First-principles data

Q: What does RPBE give for CaRh2P2 (space group I4/mmm) (compare: structure)?
A: The volume in RPBE is 16.22 Å³ per atom and the formation energy in RPBE is -0.923 eV per atom.

Q: What does RPBE give for LiCa2NpO6 (space group P2_1/c) (compare: mixture)?
A: The volume in RPBE is 14.20 Å³ per atom and the formation energy in RPBE is -2.601 eV per atom.

Q: What does RPBE give for HoTiO3 (space group Pnma) (compare: elements) (remark: 4f levels left out)?
A: The volume in RPBE is 11.89 Å³ per atom and the formation energy in RPBE is -3.020 eV per atom.

Q: What does RPBE give for LiPd2Ag2 (space group R-3m) (compare: mixture)?
A: The volume in RPBE is 16.44 Å³ per atom and the formation energy in RPBE is -0.186 eV per atom.

Task: estimate the RPBE result for B1 thorium(IV) carbide (compare: elements).
Answer: volume in RPBE 19.44 Å³ per atom and formation energy in RPBE -0.277 eV per atom
In the lab, it shows a formation enthalpy of -29.6 kcal/mol, or -0.642 eV/atom (298.15 K, combustion calorimetry).

Q: What does RPBE give for MgTeO4 (space group Cmmm) (compare: structure)?
A: The volume in RPBE is 12.07 Å³ per atom and the formation energy in RPBE is -1.367 eV per atom.

Task: estimate the RPBE result for NaLiMg2Cl6 (space group R3) (compare: mixture).
Answer: volume in RPBE 23.12 Å³ per atom and formation energy in RPBE -1.765 eV per atom

Task: estimate the RPBE result for CaAg5P (space group P4/nmm) (compare: mixture).
Answer: volume in RPBE 19.92 Å³ per atom and formation energy in RPBE -0.267 eV per atom

Task: estimate the RPBE result for tricobalt boride (space group Pnma) (compare: mixture).
Answer: volume in RPBE 9.60 Å³ per atom, formation energy in RPBE -0.166 eV per atom and largest moment on an atom in RPBE 1.30 μB
Experimentally, it has a volume of 9.54 Å³/atom (diffraction).

Task: estimate the RPBE result for aluminum orthoarsenate (space group Cmmm) (compare: structure).
Answer: volume in RPBE 9.56 Å³ per atom and formation energy in RPBE -1.695 eV per atom
Experimentally, AlAsO4 (P3121) has a volume of 13.66 Å³/atom (diffraction) and a formation enthalpy of -1431.1 kJ/mol (298.15 K).

Q: What does RPBE give for LiRuIn2 (space group Fm-3m) (compare: mixture)?
A: The volume in RPBE is 17.84 Å³ per atom and the formation energy in RPBE is -0.112 eV per atom.
Experimentally, LiRuIn2 (Fm-3m) has a volume of 16.69 Å³/atom (diffraction).

Task: estimate the RPBE result for TaVH3 (space group Cmme) (compare: mixture).
Answer: volume in RPBE 8.19 Å³ per atom, formation energy in RPBE -0.048 eV per atom and largest moment on an atom in RPBE 0.00 μB

Task: estimate the RPBE result for LiPtAl2 (space group Fm-3m) (compare: mixture).
Answer: volume in RPBE 14.40 Å³ per atom and formation energy in RPBE -0.802 eV per atom
In the lab, it shows a volume of 13.44 Å³/atom (diffraction).

Task: estimate the RPBE result for Zr2CuSb3 (space group P-4m2) (compare: mixture).
Answer: volume in RPBE 22.84 Å³ per atom and formation energy in RPBE -0.448 eV per atom
As measured, it has a volume of 22.51 Å³/atom (diffraction).

Q: What does RPBE give for Na2Sn2O3 (space group I213) (compare: mixture)?
A: The volume in RPBE is 18.52 Å³ per atom and the formation energy in RPBE is -1.278 eV per atom.

Task: estimate the RPBE result for orthorhombic calcium difluoride (compare: structure).
Answer: volume in RPBE 13.89 Å³ per atom and formation energy in RPBE -3.728 eV per atom
Measurements on CaF2 (Fm-3m) find a volume of 13.59 Å³/atom (diffraction) and a formation enthalpy of -1219.6 kJ/mol, or -4.2134 eV/atom.